Formula & Space group & Case & Functional & Computed smallest direct gap [eV] & experimental value \\
\hline
VMoTaO6 & P-421m & (101) surface, 8.3 Å film & HSE06 hybrid DFT & 0.914 & - \\
InAlSe2(001) surface & C2/c, monoclinic & 17.2 Å thick & HSEsol & 1.540 & - \\
Fr4HfTe4(110) surface & I-42m, tetragonal & 16.4 Å thick & HSE06 hybrid DFT & 2.690 & - \\
B-Ta2O5(001) surface & - & 8.0 Å thick & SG4 & 3.011 & bulk Ta2O5 (Amm2): band gap 4.0 eV (powder, diffuse reflectance) \\
RbSrSb & P4/nmm, tetragonal & - & HSE06 hybrid DFT & 1.852 & - \\
K2NiF4-type Sr2TiO4(001) surface & - & 12.5 Å thick & HSEsol & 3.603 & - \\
Cd2HgS2Se & Imm2 & (010) surface, 6.3 Å film & mBEEF & 1.529 & - \\
PbSnTe2(11-20) surface & R3m, rhombohedral & 8.8 Å thick & HSE06 hybrid DFT & 1.314 & - \\